Simulation summary

HSEsol gives the (010) surface of KTlO [C2/m] (5.4 Å film) a calculated lowest direct bandgap of 1.497 eV.
HSE06+D3(BJ) gives Sn3Nb2S6Se4 [Cm] a calculated lowest direct bandgap of 0.611 eV.
hybrid DFT (HSE06) predicts that BiAs3Se6 [P2_1/m] has a calculated lowest direct bandgap of 1.239 eV.
DFT (r2SCAN) predicts that HgZn4S4Se [Imm2] has a calculated lowest direct bandgap of 1.517 eV.
HISS gives the PdRb2H4(100) surface [P4_2/mnm] (slab thickness = 8.7 Å) a calculated lowest direct bandgap of 4.515 eV.
HISS gives the Zn3HgSTe3(010) surface [Amm2] (slab thickness = 8.5 Å) a calculated lowest direct bandgap of 1.369 eV.
HSE12+SOC gives GaIn4As3Sb2 [R3m] (remark: doubtful: the gap is so narrow that the bands may be crossed or inverted) a calculated lowest direct bandgap of 0.104 eV.
HSE06+D3 gives SnHf2SSe5 [Cm] a calculated lowest direct bandgap of 1.321 eV.
HSE06+D3 predicts that SbAsTe3 [C2/m] has a calculated lowest direct bandgap of 0.585 eV.
DFT (r2SCAN) gives the ordered InP0.75Sb0.25(11-20) surface [R3m] (slab thickness = 6.4 Å) a calculated lowest direct bandgap of 0.894 eV.
HISS gives the (100) surface of Zn3STe2 [Imm2] (12.4 Å film) a calculated lowest direct bandgap of 3.143 eV.
HISS predicts that the K2Rb2OBr2(100) surface [I4/mmm] (slab thickness = 10.3 Å) has a calculated lowest direct bandgap of 2.599 eV.
DFT (LDA) predicts that a 2D form of Bi2MgTe4 [R-3m] (2L) has a calculated lowest direct bandgap of 0.791 eV.
hybrid DFT (HSE06) predicts that the (11-20) surface of Na2Li2CaBi2 [R-3m] (7.4 Å film) has a calculated lowest direct bandgap of 0.937 eV.
hybrid DFT (HSE06) gives the Cs2SiH2F4(010) surface [C2/m] (slab thickness = 11.8 Å) a calculated lowest direct bandgap of 5.302 eV.
hybrid DFT (HSE06) predicts that the Zn2HgTe3(010) surface [Imm2] (slab thickness = 6.6 Å) has a calculated lowest direct bandgap of 2.065 eV.
sX-LDA predicts that Sn2Pb3S3Se2 [I4mm] has a calculated lowest direct bandgap of 0.335 eV.
HISS+SOC gives a sheet of Hf3ZrSe6Te2 [Cm] (1 layer) a calculated lowest direct bandgap of 0.721 eV.
In experiments on Lu2Si2O7 (C2/m), the optical gap is 7.15 eV (10 K, exciton peak in synchrotron VUV luminescence excitation). HISS gives lutetium pyrosilicate [P2_1/c] a calculated lowest direct bandgap of 7.615 eV.
HSE12s predicts that a (10-10)-oriented film of rubidium oxide (slab thickness of about 14 Å) has a calculated lowest direct bandgap of 0.920 eV.
r²SCAN+D3(BJ) predicts that the (010) surface of InAl2Sb3 [Cc] (13.3 Å film) has a calculated lowest direct bandgap of 1.372 eV.
mBEEF predicts that MgK2GeS4 [I-42m] has a calculated lowest direct bandgap of 3.578 eV.
Experimentally, bulk SiBiTe3 (R-3) has a band gap of 0.25 eV (infrared absorption edge). DFT (LDA) gives a 2D form of SiBiTe3 [P-31m] (2L) a calculated lowest direct bandgap of 1.175 eV.
hybrid DFT (HSE06) predicts that a sheet of γ-PdCl2 [P21/c] (2 layers) has a calculated lowest direct bandgap of 2.506 eV and a hole conductivity effective mass (directional harmonic mean) of 1.278 m_0.